DFT results

[r²SCAN] B2 Na1 S4 Sr1 [I4/mcm, #140]: calculated E_g = 0.00 eV
[r²SCAN] Bi3 Mg4 Na4 Rh1 [C2/m, #12]: magnetic moment = 0.00 μB/atom
[HSE06] FeSe2 [Pbca]: calculated minimum direct band gap = 2.09 eV
[r²SCAN] Ba1 C1 Ir2 [P4/mmm, #123]: ΔE_f = -0.13 eV atom⁻¹
[r2SCAN+rVV10] BiSnSe3 [P21/m]: magnetic moment = 0.00 μB/atom
[r²SCAN] tantalum diantimonide (TaSb2) [C2/m, #12]: calculated E_g = 0.00 eV; vs experiment: band gap = 0 eV (a metal, no gap)
[r²SCAN] Co1 Mn3 N1 [Pm-3m, #221]: ΔE_f = -0.29 eV atom⁻¹
[r²SCAN] chalcopyrite copper aluminium ditelluride: calculated density = 5.24 g/cc, energy relative to competing phases = -37 meV per atom, cohesive energy = 3.43 eV atom⁻¹; vs experiment: density = 5.5 g/cm³ (chalcopyrite)
[r2SCAN+U] nickel tungsten oxide (NiWO4) [I4_1md, #109]: calculated minimum direct band gap = 2.79 eV; vs experiment: NiWO4 (P2/c): smallest direct gap = 3.0 eV (nanostructure, UV-Vis-NIR absorbance)
[r²SCAN] AgAl9P4Se8 [C2]: modulus of rigidity = 29 GPa, Young's modulus E = 74 GPa
[r²SCAN] Ga2 Mn5 N1 [Cmmm, #65]: modulus of rigidity = 77 GPa, Young's modulus E = 184 GPa
[r²SCAN] Ba4 Cu3 Te3 (01-12) [P-3m1, #164]: E_vac − E_F = 3.03 eV